DFT results

At the DFT-PBEsol level, orthorhombic NbSi in Pnma, orthorhombic shows a mean atomic volume of 15.1 Å³/atom.
According to OFR2, rhombohedral Cu2AlBiO6 in R3, rhombohedral has an electronic DOS in a window of about ±0.2 eV centered on the Fermi energy of 0.529 states/eV per atom, a DOS spin polarization near E_F of -97.31 % and a largest atomic spin magnetic moment of 0.640 μ_B.
According to DFT-HSE06, trigonal In3AlN3As in P3m1, trigonal has a ΔE_f of -0.10 eV/atom.
At the DFT-HSE06 level, monoclinic CuCdAlS3 in Cm, monoclinic shows a lowest ω_opt(Γ) (< 0 if imaginary) of 61.84 1/cm.
According to DFT-PBEsol, CsGaCl3 in P-1 has a G_H of 2.96 GPa, a Hill-averaged Young's modulus of 7.88 GPa, a Hill-averaged Poisson ratio of 0.332, a longitudinal sound velocity v_l (polycrystalline) of 1.974 km/s, a polycrystalline transverse sound velocity of 0.990 km/s and a θ_D from the mean sound velocity of 102.0 K.
According to DFT (LDA), Mg2Si in P4/nmm has a mean atomic volume of 19.1 Å³/atom. As measured, Mg2Si (Fm-3m) has a volume of 21.22 Å³/atom (diffraction).
According to DFT-HSE06, Rb6OTe2 in Fm-3m has an effective mass of electrons of 0.30 m0.
At the DFT-HSE06 level, cubic YbNi4Zn in F-43m, cubic shows a largest atomic spin magnetic moment of 0.525 μ_B.
According to DFT-PBEsol, rhombohedral Mg2TiNbO6 in R3, rhombohedral (remark: without LO-TO splitting) has a highest phonon wavenumber at q = 0 (without LO–TO splitting) of 650 1/cm.
At the r2SCAN+rVV10 level, trigonal AlPbTe3 in P-31m, trigonal shows a mean atomic volume of 31.5 Å³/atom.
At the DFT-PBEsol level, rhombohedral MnFeO3 in R3, rhombohedral shows a magnetization M of 0.68 μB per atom.
According to DFT-PBEsol, CuTlSe2 in I-42d has a mean atomic volume of 25.1 Å³/atom. When CuTlSe2 (I-42d) is measured, the volume is 24.81 Å³/atom (diffraction).